Calculated properties

AsAu$_3$SSe$_3$ (Cm) by GGA-PBEsol -> formation energy 0.10 eV per atom
AsBiGe$_2$Sr$_4$Tl$_2$ (Pm) by mBEEF (remark: doubtful: it includes the strain energy of another functional's geometry) -> formation energy -0.62 eV per atom
BiFeNbO$_6$Sr (R3), biaxial ε$_∥$ = -1.5%, (0001) plane by PBEsol+U -> calculated band gap 1.97 eV
F$_3$O$_3$Tl$_3$W (R3), 2 GPa by HSE -> calculated band gap 4.21 eV
Co$_3$Ge$_2$Pt (P-6m2) by GGA-PBEsol -> net magnetic moment 0.22 μB per atom
CaIn$_2$Te$_4$ (I422) by PET-OMat-S (machine-learned potential) -> shear modulus (Hill average) 8.59 GPa, Young's modulus (Hill average) 23.01 GPa, elastic constant C11 27.44 GPa, elastic constant C12 25.31 GPa, elastic constant C13 11.83 GPa, elastic constant C33 66.78 GPa
MoO$_{12}$Sc$_6$ (R-3) by PET-OMat-S (machine-learned potential) -> elastic constant C44 88.30 GPa, Poisson's ratio (Hill average) 0.304, longitudinal speed of sound in a polycrystal 7.810 km/s, transverse speed of sound in a polycrystal 4.144 km/s, elastic Debye temperature 609.0 K
AlNbRh$_4$ (F-43m), using the NbCo$_4$Al cell parameters by r²SCAN -> mean distance to the nearest neighbour 2.454 Å, mean distance from the Rh site to its 6 nearest neighbours 2.327 Å
barium molybdate(VI) (BaMoO$_4$) (I4$_1$/amd) by r²SCAN -> volume 19.1 Å³ per atom [lab value: BaMoO4 (I41/a): volume 16.67 Å³/atom (298 K, diffraction)]
Bi$_2$In (P6/mmm), -0.8% uniaxial deformation along [1-100] by SCAN -> density of states within about 0.2 eV of the Fermi level 0.495 states/eV per atom
BaCdF$_8$H$_4$ (F222) by GGA-PBEsol (remark: doubtful) -> hole mass (harmonic mean over directions) 4.813 m_e
Al$_2$As$_3$In (Cm), atomic ordering with Cm symmetry by r²SCAN -> volume 24.6 Å³ per atom
Ga$_2$Pb (I4/mmm) by r²SCAN -> density 8.379 g/cm³, mean distance to the nearest neighbour 2.950 Å, mean distance from the Pb site to its 12 nearest neighbours 3.352 Å
FeZn5 (Cmmm) by GGA-PBEsol -> density 8.117 g/cm³, mean distance to the nearest neighbour 2.615 Å, lattice constant a 3.728 Å, lattice constant b 11.25 Å, lattice constant c 3.732 Å, mean distance from the Zn site to its 12 nearest neighbours 2.646 Å
cobalt metal (Co) (Fm-3m), parallel spin configuration by WC -> net magnetic moment 1.60 μB per atom [lab value: Co (fcc, Fm-3m): saturation moment per atom 1.7 μB (approximate value)]
Co$_3$Mn$_5$Nb$_3$Zn (P3m1) by GGA-PBEsol -> density of states within about 0.4 eV of the Fermi level 1.172 states/eV per atom, spin polarisation near the Fermi level -3.38 %, largest spin moment on one atom 0.685 μB
Al$_5$Co$_4$Cu (R-3m), biaxial ε$_∥$ = +2%, (0001) plane by CHGNet 0.3.0 (machine-learned potential) -> energy relative to the unstrained cell 7.542 meV/atom, mean in-plane stress, positive in tension 4.832 GPa
Al$_3$Ba$_2$FeO$_8$ (P3) by MACE-MPA-0 (machine-learned potential) (remark: without LO-TO splitting) -> highest zone-center phonon frequency 907 cm⁻¹
GaIn$_2$STe$_2$ (P4mm) by rev-vdW-DF2 -> volume 28.8 Å³ per atom
FeMn$_5$ (Cmmm) by r²SCAN (remark: doubtful: two programs disagree under PBEsol) -> density of states within about 0.2 eV of the Fermi level 0.604 states/eV per atom
NiSi$_2$ZnZr (I-4m2) by HSE -> bulk modulus 154 GPa
Cr$_3$Te$_4$ (R-3) by SevenNet-0 (machine-learned potential) -> elastic constant C44 18.65 GPa, Poisson's ratio (Hill average) 0.239, longitudinal speed of sound in a polycrystal 2.362 km/s, transverse speed of sound in a polycrystal 1.383 km/s, elastic Debye temperature 158.0 K
CsMnO$_4$Rb$_2$ (I-4) by r²SCAN -> mean electron effective mass 1.55 electron masses
Co$_4$Ga$_2$LaY$_2$ (C2/m), +1.5% uniaxial deformation along [001] by GAM -> density of states within about 0.2 eV of the Fermi level 1.053 states/eV per atom, spin polarisation near the Fermi level -37.71 %, largest spin moment on one atom 1.370 μB